SrLa2Ag (No. 99) | PBEsol | elastic constant C33: 35.74 GPa | elastic constant C44: 20.33 GPa | Drude plasma energy (mean over directions): 3.085 eV | Drude plasma energy (in the basal plane): 3.144 eV | Drude plasma energy (along c): 2.963 eV | resistivity times mean free path, ρλ (mean over directions): 18.16 10⁻¹⁶ Ω m²
Sn2Ge4SiC (No. 42) | HSE06 | transverse speed of sound in a polycrystal: 3.198 km/s | elastic Debye temperature: 377.1 K
ZnHgTi2O6 (No. 146), +2.4% uniaxial deformation along [0001], cell otherwise fixed | PBEsol (remark: without LO-TO splitting) | highest zone-center phonon: 665 cm-1
SrGaP (P4/nmm) | PBEsol | volume: 26.0 Å³/atom
Ca2SrHf2O7 (I4/mmm) | HISS+SOC | calculated smallest direct gap: 6.287 eV | hole mass (harmonic mean over directions): 1.306 m_e
Au2In7Sn (No. 1) | r²SCAN+SOC (remark: doubtful) | density of states within about 0.4 eV of the Fermi level: 0.356 states/eV per atom
CrFe4Ni (No. 216) | r²SCAN | volume: 12.8 Å³/atom
LiVPtZn (No. 216) | r²SCAN | volume: 13.4 Å³/atom
HfSn4S6Se4 (No. 156) | rVV10 | elastic constant C13: 16.30 GPa | elastic constant C33: 34.64 GPa | elastic constant C44: 9.77 GPa | Poisson's ratio (Hill average): 0.264
Ba3PtO4 (No. 139), ε_biax = +0.5% in the (001) plane | HSE06 | volume: 18.3 Å³/atom
La3CoAl3Si2 (No. 189) | PBEsol+DMFT | largest lasting moment of a d shell in the paramagnet: 0.194 μB | largest instantaneous moment of a d shell: 1.468 μB | mass enhancement of the quasiparticles: 1.146
CaCd3F8 (Pm-3m) | PBEsol | formation energy: -2.62 eV/atom
Hg3In3As2PSe3 (No. 8), ε_biax = +3% in the (010) plane | PBEsol (remark: without LO-TO splitting) | highest zone-center phonon: 300 cm-1
InAsS (P21/m), +2.4% uniaxial strain along [100], other dimensions held | LDA | energy relative to the unstrained cell: 3.361 meV/atom | uniaxial stress, positive in tension: 2.018 GPa
Zn2Ni3As (No. 166) | PBEsol | shear modulus (Hill average): 57.93 GPa | Young's modulus (Hill average): 155.2 GPa | elastic constant C11: 217.1 GPa | elastic constant C12: 117.9 GPa | elastic constant C13: 121.5 GPa | elastic constant C33: 314.0 GPa
VSb2 (No. 140), ε_biax = -1% in the (110) plane | r²SCAN | volume: 19.8 Å³/atom [measured: unstrained VSb2 (I4/mcm): volume = 20.18 Å³/atom (293 K, diffraction)]